Formula  Space group  Case  Method  Remark  Result  experiment
tetragonal HfPdGe  P4/nmm, #129  -  PBE  -  mean atomic volume 18.5 A^3/atom  -
tetragonal KScAg$_{4}$O$_{4}$  I$\bar{4}$m2, #119  external pressure of 5 GPa  r²SCAN  -  electron effective mass 0.38 mₑ  -
rhombohedral Zn$_{2}$SeTe  R3m, #160  (0001) plane strained biaxially by +1%  HSE06@PBE  -  calculated E$_{g}$ (direct) 1.403 eV  unstrained ZnSe0.5Te0.5 (alloy, F-43m): band gap = 2.3 eV
monoclinic SnSiO$_{4}$  Pc, #7  -  HSE06@PBE  -  calculated VBM–CBM gap 4.96 eV  -
Ru2Ni  Fm-3m  -  PBEsol  -  density of states within about 0.2 eV of the Fermi energy 1.618 states/eV per atom; mean carrier speed at the Fermi energy 3.519 10⁵ m/s; direction-averaged Drude plasma frequency 7.157 eV; ρ × λ (directional average) 4.328 10⁻¹⁶ Ω m²  -
trigonal Cd$_{4}$Se$_{3}$Te  P3m1, #156  -  PET-OMAD-S (machine-learned potential)  -  mean atomic volume 29.6 A^3/atom  -
orthorhombic PdCoSn$_{2}$  Pnnm, #58  -  PBEsol  -  E$_{form}$ -0.28 eV/atom  -
monoclinic Cd$_{3}$Hg$_{2}$S$_{2}$Te$_{3}$  Cm, #8  (001) plane strained biaxially by -1.5%  PET-OMat-S (machine-learned potential)  -  mean atomic volume 31.8 A^3/atom  -
Ge3HfO8  Immm  +0.75% uniaxial strain along [010]  PBE  -  calculated VBM–CBM gap 1.67 eV  -
tetragonal HfO$_{2}$  -  (001) plane strained biaxially by -3%  PBEsol  -  E$_{strained}$ − E$_{unstrained}$ 40.24 meV atom⁻¹; half-trace of the in-plane stress tensor (compression negative) -20.31 GPa  -
L12 Pt$_{3}$In  Pm$\bar{3}$m, #221  -  PBE  -  mass per unit volume 17.52 g/cm^3; average nearest-neighbor distance ⟨d$_{NN}$⟩ 2.863 Å; a-axis length 4.049 Å; average Pt-site bond length (12 nearest neighbors) 2.863 Å  density = 18.33 g/cm³ (yixunite), a = 3.99 Å (Cu3Au type)
WMoTe$_{4}$  -  free-standing 2D crystal, under an in-plane biaxial strain of +1.2%  PBE  -  calculated VBM–CBM gap 0.00 eV  -
EuCo2Al9  P6/mmm  +4.5% uniaxial strain along [1-100]  r²SCAN  -  density of states within about 0.4 eV of the Fermi energy 0.486 states/eV per atom; spin polarization ratio near the Fermi energy 58.65 %; highest spin magnetic moment among all atomic sites 6.571 μ_B  -
orthorhombic Pb$_{2}$SnTiS$_{6}$  Pmm2, #25  -  LDA  -  calculated VBM–CBM gap 0.00 eV  -
4H-SrMnO$_{3}$  P6$_{3}$/mmc, #194  -  PBEsol  not the ground state  mean atomic volume 11.5 A^3/atom  volume = 11.64 Å³/atom (diffraction)
orthorhombic SrAl$_{2}$TiO$_{6}$  Imm2, #44  (010) plane strained biaxially by -1%  PBE  -  mean atomic volume 10.4 A^3/atom  -
monoclinic Sc$_{5}$Al$_{2}$N$_{7}$  C2/m, #12  -  MACE-MPA-0 (machine-learned potential)  -  mean atomic volume 10.7 A^3/atom  -
anatase-type ZrO$_{2}$  I4$_{1}$/amd, #141  -  HSE06@PBE  -  calculated E$_{g}$ (direct) 6.126 eV  ZrO2 (monoclinic, P21/c): smallest direct gap = 5.3 eV (electron energy loss spectroscopy)
hexagonal Be$_{3}$AlPBi$_{2}$  P$\bar{6}$m2, #187  -  WC  -  density of states within about 0.2 eV of the Fermi energy 0.243 states/eV per atom  -
trigonal HfTi$_{2}$W$_{3}$N$_{6}$  P3m1, #156  (0001) plane strained biaxially by -1%  vdW-DF  -  density of states within about 0.4 eV of the Fermi energy 0.369 states/eV per atom  -
trigonal Hf$_{2}$SSe$_{3}$  P3m1, #156  (0001)-plane biaxial strain: +2%, cell clamped out of plane  rVV10  doubtful: the result may owe much to the strain of another method's geometry  calculated VBM–CBM gap 0.59 eV  unstrained Hf2SSe3 (alloy, P-3m1): band gap = 1.35 eV (300 K, optical absorption edge)
rhombohedral In$_{2}$Ga$_{3}$N$_{5}$  R3m, #160  -  LDA  -  E$_{form}$ -0.49 eV/atom  -
trigonal LaAl$_{2}$Ge$_{2}$  P$\bar{3}$m1, #164  (0001) plane strained biaxially by -1.5%  PBE  -  mean atomic volume 22.6 A^3/atom  unstrained LaAl2Ge2 (P-3m1): volume = 22.43 Å³/atom (diffraction)
Sb2Te3  R-3m  -4.5% biaxial strain in the (0001) plane, other dimensions held  PBE+D3(BJ)  -  softest optical mode frequency at q = 0 (negative if unstable) 59.48 cm^-1  -